Computed values

formula	space group	system	method	remark	result	lab value
Al7 As6 P1	No. 44	(001) biaxial strain, ε = -0.5%	PBE	-	strain energy per atom 0.403 meV/atom; mean in-plane stress σ_∥ (positive = tensile) -0.555 GPa	-
Ru3 Si3 V1 Zr2	No. 38	(001) biaxial strain, ε = -2.4%	PBE	-	average volume per atom 15 Å³ per atom	-
Bi2 Ca1 O6 Sn1	No. 148	(0001) biaxial strain, ε = +1.5%	AM05	-	strain energy per atom 3.866 meV/atom; mean in-plane stress σ_∥ (positive = tensile) 2.909 GPa	-
Mg2Cd2SeTe3	Cm	+1.6% uniaxial strain along [001]	PBEsol	-	strain energy per atom 0.846 meV/atom; σ (uniaxial, tension positive) 0.581 GPa	-
Hf1 O8 Zr3	No. 38	(001) biaxial strain, ε = -2%	PBE	-	average volume per atom 11 Å³ per atom	-
HfW2MoN4	P-6m2	-	SevenNet-l3i5 (machine-learned potential)	-	average volume per atom 11 Å³ per atom	-
La2 O7 Si2	No. 11	(001) biaxial strain, ε = +1%	PBEsol	-	directional harmonic mean hole mass ⟨1/m_h*⟩⁻¹ 1.923 m0; strain energy per atom 1.624 meV/atom; mean in-plane stress σ_∥ (positive = tensile) 1.784 GPa	-
O3 Pb1 Sn1	No. 99	-	HSE03	-	computed min. direct gap 2.985 eV	O3 Pb1 Sn1 (Fd-3m): band gap 2.8 eV (powder, UV-vis diffuse reflectance)
As1 F5	No. 87	at a pressure of 1 GPa	SevenNet-l3i5+D3(BJ) (machine-learned potential)	-	average volume per atom 13 Å³ per atom	As1 F5 (P63/mmc) at ambient pressure: volume 15.42 Å³/atom (diffraction)
Ba1 Cd2 P2	No. 164	-	LDA	-	computed E_g 0.6 eV	band gap 1.46 eV (powder, photoluminescence)
Ge3 Si5 Ti8	No. 10	-	PET-OMAD-S (machine-learned potential)	doubtful	average volume per atom 15 Å³ per atom	-
Hf1 Nb1 Si4 Ta2	No. 25	-	rev-vdW-DF2	-	electronic DOS in a window of about ±0.2 eV centered on the Fermi energy 0.467 states/eV per atom	-
Br4 Hf2 N4 Ti1 Zr1	-	nanosheet	HSE06	doubtful	EA 4.6 eV	-
HfSn3Se8	Cmmm	at 1.5 GPa	r²SCAN	-	lattice parameter a 10.32 angstrom; cell parameter along the b axis 11.32 angstrom; c-axis lattice parameter 5.213 angstrom; crystallographic density D_x 6.362 g/cm^3; mean nearest-neighbor separation 2.788 angstrom; average distance from the Se site to its 4 nearest neighbors 2.865 angstrom	-
CaC2-type SrC2	-	-	PBE	-	average volume per atom 19 Å³ per atom	volume 19.09 Å³/atom (diffraction)
Ge3 Si3 V1 W2	No. 8	(001) biaxial strain, ε = -1.5%	PBEsol	-	lattice parameter a 12.36 angstrom; cell parameter along the b axis 3.186 angstrom; c-axis lattice parameter 7.961 angstrom; crystallographic density D_x 9.813 g/cm^3; mean nearest-neighbor separation 2.563 angstrom; shortest Ge–neighbor distance in the first coordination shell 2.599 angstrom	-
Ge1 Se1	-	nanosheet, +0.5% equibiaxial in-plane strain	LDA	-	strain energy per atom 0.424 meV/atom; avg. in-plane σ_2D (tension > 0) 0.253 N/m	-
C1 O2 Sn2	-	nanosheet, +3% equibiaxial in-plane strain	WC	-	EA 6.2 eV	-
zinc-blende AlSb	-	(001) biaxial strain, ε = -1.5%	GW (G0W0@PBE)	-	computed E_g 1.5 eV	unstrained AlSb (F-43m): band gap 1.63 eV (300 K)
β-Si3N4	P63/m	-	PBEsol	-	lattice parameter a 7.627 angstrom; c-axis lattice parameter 2.911 angstrom; crystallographic density D_x 3.177 g/cm^3; mean nearest-neighbor separation 1.737 angstrom	a = 7.607, c = 2.911 Å (β, ceramic, sintered with BeO and MgO additions, X-ray diffraction), density 3.1 g/cm³ (β, ceramic, hot-pressed)
Hf1 O6 Sr2 Ti1	No. 87	-	CHGNet 0.3.0 (machine-learned potential)	-	average volume per atom 13 Å³ per atom	-
hcp Mg	No. 194	+2.25% uniaxial deformation along [11-20]	EAM (force field)	without LO-TO splitting	highest-frequency Γ mode without LO–TO splitting 323 cm-1	unstrained Mg (hcp, P63/mmc): highest zone-centre phonon 7.23 THz (290 K, Γ3+ mode, from force-constant fit to measured phonon data)
VPt3	Pm-3m	-	PBEsol	-	magnetic moment 0.3 Bohr magnetons per atom	saturation moment per atom 0.025 μB (4.2 K, high-field magnetization to 150 kOe)
Mo3 Re1 S4 Se4	No. 6	-	PBE+D3(BJ)	-	average volume per atom 18 Å³ per atom	-